First-principles data

DFT (r2SCAN) run on W3Mo2 in C2/m, (001) surface, 10.0 Å film finished: E_vac − EF = 3.81 eV
DFT-PBE run on HfNbO4 in P4/mmm, (101) slab, 8.7 Å slab finished: surface energy = 0.85 J/m2
DFT-PBEsol run on ZnSiO3 in C2/m finished: cell parameter a = 12.20 Å, b-axis lattice constant = 2.822 Å, unit cell dimension c = 5.727 Å, mass density = 4.945 g cm⁻³, average nearest-neighbor distance = 1.766 Å, conventional unit-cell parameter β = 105.4 ° [measured: ZnSiO3 (ilmenite, R-3): density 5.253 g/cm³ (X-ray density, powder X-ray diffraction)]
DFT-PBEsol run on ordered In0.4Ga0.6As in C2 finished: formation enthalpy = -0.26 eV per atom
DFT-PBE run on PdCoO2 delafossite, (11-20) slab, 5.7 Å slab finished: surface energy = 1.47 J/m2
DFT-PBE run on gallium sesquioxide, (100) film, slab thickness of about 12 Å finished: valence band maximum below the vacuum level = 7.04 eV
PBE+D3(BJ) run on niobium(IV) bromide in C2/m finished: cell volume per atom = 28.7 Å3/atom [measured: volume 28.93 Å³/atom (298 K, diffraction)]
DFT (LDA) run on zirconium cobalt trihydride in Cmcm, (100) slab, 3.5 Å slab finished: average DOS within approximately ±0.2 eV of the Fermi level = 0.420 states/eV per atom, near-EF spin polarization = -14.26 %, max. atomic spin moment ms = 1.135 μ_B
DFT-PBE run on TiNbSi4 in F222, (110) slab, 8.3 Å slab finished: average DOS within approximately ±0.2 eV of the Fermi level = 0.459 states/eV per atom
MACE-MPA-0 (machine-learned potential) run on HfSiO4 in I41/amd, (110) surface, 4.7 Å film finished: surface energy = 1.23 J/m2
optB86b-vdW run on W3CrMo2N6 in R3 (remark: doubtful: it includes the strain energy of another functional's geometry) finished: formation enthalpy = -0.52 eV per atom
PET-MAD-S 1.6+D3(BJ) (machine-learned potential) run on CaAgP in P-62m finished: formation enthalpy = -0.91 eV per atom
DFT-PBEsol run on ω-titanium, (10-10) slab, 6.6 Å slab finished: E_vac − EF = 3.64 eV [measured: Ti (P63/mmc): work function 4.1 eV (polycrystal, preferred literature value)]
WC run on calcium carbodiimide in C2/m, neutral C vacancy defect (VC), 32-atom supercell at -0.5% (0001) epitaxial strain (remark: doubtful) finished: total spin magnetic moment of the cell = 2 μ_B
DFT (r2SCAN) run on Pd2InAs in Pmn21 finished: average DOS within approximately ±0.2 eV of the Fermi level = 0.263 states/eV per atom
DFT (r2SCAN) run on Ba2ZrTiO6 in P4/mmm finished: cell parameter a = 5.784 Å, unit cell dimension c = 4.127 Å, mass density = 6.130 g cm⁻³, average nearest-neighbor distance = 2.187 Å, average distance between Ba and its 12 nearest neighbours = 2.901 Å
DFT-PBEsol run on BiSbTe3, neutral Te vacancy (next to 2 Bi and 1 Sb) in a sheet, 20-atom cell (remark: doubtful) finished: valence band maximum below the vacuum level = 4.71 eV
DFT-PBEsol run on dimanganese antimonide in P4/nmm, (100) slab, 7.7 Å slab (remark: not the ground state) finished: E_vac − EF = 4.29 eV
DFT-PBEsol run on GaAl2P2N in Imm2, (100) slab, 9.0 Å slab finished: surface energy = 0.94 J/m2
DFT-PBE run on ScInGa2O6 in P-3m1, (10-10) slab, 8.6 Å slab (remark: doubtful: it includes the strain energy of another functional's geometry) finished: surface energy = 0.88 J/m2
MACE-MPA-0 (machine-learned potential) run on CdHgIr2O6 in Amm2 (remark: doubtful: the cell and its end members may not have kept one structure) finished: formation energy referenced to the Cmcm phases of CdIrO3 and HgIrO3 = 18.69 meV/atom
PET-MAD-S 1.6 (machine-learned potential) run on GeSnSTe in R3m, (11-20) slab, 8.3 Å slab finished: surface energy = 0.27 J/m2
DFT (LDA) run on MgSn5O6 in Pm, sheet, 2-layer finished: electron effective mass m* = 0.64 mₑ
DFT-PBEsol run on Co2AgCu in Cm, (010) slab, 5.2 Å slab finished: E_vac − EF = 4.44 eV
DFT-PBEsol run on TiZrGe2Si2 in F222 finished: average DOS within approximately ±0.4 eV of the Fermi level = 0.359 states/eV per atom
PET-OMat-S (machine-learned potential) run on HfZrNbN3 in I4mm finished: lowest Γ-point phonon frequency excluding acoustic modes (imaginary reported as negative) = 117.6 cm⁻¹
DFT (r2SCAN) run on niobium(IV) oxide in P63/mmc finished: average DOS within approximately ±0.2 eV of the Fermi level = 0.748 states/eV per atom
DFT-PBE run on alpha-rhombohedral elemental boron, (0001) slab, 12.5 Å slab finished: E_vac − EF = 4.76 eV [measured: B (amorphous): work function 4.45 eV]
DFT-PBE run on Fe3NiO4 in Pm-3m finished: net magnetization = 1.75 μB per atom
DFT-PBEsol run on InGaNAs in P3m1 finished: average DOS within approximately ±0.4 eV of the Fermi level = 0.295 states/eV per atom
MACE-MPA-0 (machine-learned potential) run on Cd4SeS3 in P-43m finished: GH = 13.85 GPa, modulus of elasticity (Hill average) = 37.91 GPa, formation energy referenced to the F-43m phases of CdSe and CdS = 3.616 meV/atom, Poisson's ratio from the Hill-averaged bulk and shear moduli = 0.368, polycrystalline longitudinal sound velocity = 3.736 km/s, speed of sound (shear waves, polycrystal) = 1.705 km/s
DFT-PBEsol run on InGa4As4P in I-4 finished: formation enthalpy = -0.30 eV per atom